According to r²SCAN, Pb₃HgSe₄ (P4/mmm) has a V/N of 28.1 A^3/atom. According to GGA-PBEsol, Li₄Zn₄AsP₃ (Cm) has a V/N of 15.1 A^3/atom. According to PET-MAD-S 1.6+D3(BJ) (machine-learned potential), MgZn₂CdSTe₃ (Pm) has a V/N of 28.2 A^3/atom. According to PET-OMAD-S (machine-learned potential), In₃Ga₂N₄As (R3m) has a V/N of 15.9 A^3/atom. According to r2SCAN50, InGa₅As₃Sb₃ (P3m1) ((0001) in-plane biaxial strain of +2.4%) has a V/N of 26.8 A^3/atom. According to TM, Li₂MgBr₂Cl₂ (Cmmm) has a V/N of 20.6 A^3/atom. At the r2SCAN+D3(BJ) level, TiSnTe₄ (P3m1) shows a V/N of 30.3 A^3/atom. According to r²SCAN, ZrIrP (F-43m) has a V/N of 18.1 A^3/atom. According to SevenNet-l3i5 (machine-learned potential), HfCo₄Pt (F-43m) has a V/N of 13.0 A^3/atom. According to GGA-PBEsol, BaCu2Se2 (I41/amd) has a V/N of 26.8 A^3/atom. Experiment gives BaCu2Se2 (Pnma) a volume of 21.75 Å³/atom (diffraction). At the HSE06 level, RbTlSe (R3m) shows a V/N of 38.6 A^3/atom. According to HSE06, TaNb₅S₆ (P-31m) ((0001) in-plane biaxial strain of +2%) has a V/N of 15.6 A^3/atom.